formula	symmetry	system	functional	remark	result	lab value
PdNiGe2	P21/m	+3% biaxial strain in the (001) plane	SevenNet-l3i5 (machine-learned potential)	-	E_strained − E_unstrained 5.430 meV per atom; avg. in-plane stress (+ = tension) 1.949 GPa	-
vanadium manganese oxide VMnO3	R32	-	DFT (PBEsol)	-	theoretical density 5.051 g/cm3; ⟨dNN⟩ 1.969 Å; unit-cell parameter a 5.077 Å; c lattice constant 13.60 Å; ⟨dNN⟩ (Mn site, 6-fold coordination) 2.072 Å	-
Pt2Mo-type VNi2	Immm	+3% uniaxial strain along [100]	DFT (LDA)	-	electronic DOS in a window of about ±0.2 eV centered on the Fermi energy 0.881 states/eV per atom; mean carrier speed at the Fermi energy 3.230 10⁵ m/s	-
molybdenum zirconium sulfide MoZrS4	Cmmm	at 3 GPa	DFT (r2SCAN)	-	electronic DOS in a window of about ±0.2 eV centered on the Fermi energy 0.727 states/eV per atom	-
SnSi2Ge3	Imm2	-	optB88-vdW	-	formation enthalpy 0.1 eV per atom	-
Ga2NP	P3m1	-	DFT (PBE)	-	theoretical density 4.745 g/cm3; ⟨dNN⟩ 2.090 Å; unit-cell parameter a 3.553 Å; c lattice constant 5.904 Å; first-shell ⟨d⟩ at the Ga site 2.088 Å	-
CaSrSn2Se6	Fm-3m	-	DFT (PBEsol)	-	formation enthalpy -0.6 eV per atom	-
dichromium triselenide	R-3	+2.25% uniaxial strain along [0001]	DFT (PBEsol)	-	volume per atom 19 Å³ per atom	unstrained Cr2Se3 (R-3): volume 19.49 Å³/atom (diffraction)
thallium monotelluride	I4/mcm	+2% biaxial strain in the (100) plane, other dimensions held	DFT (PBEsol)	doubtful	electronic DOS in a window of about ±0.4 eV centered on the Fermi energy 0.295 states/eV per atom	-
diamond-cubic germanium	-	-	DFT (PBE)	-	B0 61 GPa	bulk modulus 75 GPa (diamond, 300 K)
tungsten molybdenum nitride WMo2N3	C2/m	+3% biaxial strain in the (001) plane	PET-MAD-S 1.6 (machine-learned potential)	-	volume per atom 10 Å³ per atom	-
ordered W0.75Mo0.25Ge0.25Si1.75	Imm2	-1.2% biaxial strain in the (001) plane	PET-OMat-S (machine-learned potential)	-	volume per atom 14 Å³ per atom	-
BiScSeTe2	-	2D slab	DFT (PBE)	doubtful	VBM depth below vacuum 5.9 eV	-
Cd2PI	P3m1	-	DFT (PBEsol)	-	formation enthalpy -0.3 eV per atom	-
niobium ruthenium oxide NbRu3O8	Cmmm	-2% biaxial strain in the (100) plane	GFN1-xTB (tight binding)	-	E_strained − E_unstrained 9.589 meV per atom; avg. in-plane stress (+ = tension) -6.586 GPa	-
ordered Hf0.5Ti0.5O2	R-3m	-	WC	-	electron effective mass 0.98 m_0	-